ZnC4N2S4O8F12 (P21/c): calculated and measured properties

Volume: experiment: 13.41 Å³/atom (153 K, diffraction) | calculated: r2SCAN+rVV10 12.33 Å³/atom